wurtzite ZnS (P63mc), started as wurtzite / Stillinger-Weber (force field) / volume per atom 20 Å³/atom [experiment: volume = 19.81 Å³/atom (diffraction)]
orthorhombic RuCuAl4 (Cmmm), (100) in-plane biaxial strain of +2% / LDA / N(E) within ~0.2 eV of EF 0.297 states/eV per atom / strain energy 7.669 meV per atom / mean in-plane stress σ∥ (positive = tensile) 4.414 GPa
cubic BaSrFeBiO6 (F-43m), under uniaxial strain of +1% in the [110] direction, other dimensions fixed / PBEsol (remark: not the ground state; doubtful) / N(E) within ~0.2 eV of EF 0.091 states/eV per atom / spin polarization near EF -76.23 %
orthorhombic V2S5 (divanadium pentasulfide) (Cmmm) / PBE / volume per atom 22 Å³/atom
Bi3Te2Se (P3m1) / PET-MAD-S 1.6+D3(BJ) (machine-learned potential) / isotropic shear modulus μ (Hill approximation) 15.81 GPa / Young's modulus (Voigt–Reuss–Hill average) 40.61 GPa / elastic stiffness c11 63.56 GPa / elastic stiffness c12 21.27 GPa / elastic stiffness c13 23.57 GPa / elastic stiffness c33 32.98 GPa
NaGaSSe, atomically thin sheet / PBEsol / mean nearest-neighbour distance 2.570 Å / thickness t measured between outermost atomic centres 5.845 Å / length of lattice vector a 3.742 Å / average Na-site bond length (4 nearest neighbors) 2.774 Å
half-Heusler CdCuSb, lattice fixed to that of MgCuSb / HSEsol / calculated Eg 0.0 eV
Bi2RuFeO6 (R3), +2.4% biaxial strain in the (0001) plane / PBE (remark: not the ground state; doubtful) / magnetization M 0.4 Bohr magnetons per atom
tetragonal LaBiSc2O6 (P4/mmm) / PBE / calculated smallest valence-to-conduction band gap at the same k-point 1.879 eV
cubic LiCuMn4S8 (F-43m), lattice fixed to that of LiCuTi4S8 / PBE / mean nearest-neighbour distance 2.382 Å / average Mn-site bond length (6 nearest neighbors) 2.410 Å
trigonal Nb2Mo2CN3 (P3m1) / vdW-DF / volume per atom 11 Å³/atom
hexagonal MnB2 (manganese diboride) (P6/mmm) / MACE-MPA-0 (machine-learned potential) (remark: not the ground state; without LO-TO splitting) / maximum zone-center phonon frequency (no LO-TO splitting) 868 cm^-1
tetragonal CaZrO2Se (P4/mmm) / SCAN / E_f -2.8 eV/atom
tetragonal PbSrZr2O6 (P4/mmm) / PBE / E_f -2.9 eV/atom
delta-hafnium mononitride, (001) in-plane biaxial strain of -1.5% / PBE / volume per atom 11 Å³/atom [experiment: unstrained HfN (Fm-3m): volume = 11.53 Å³/atom (diffraction)]
cubic Ta4Ge3C (P-43m) / LDA / volume per atom 20 Å³/atom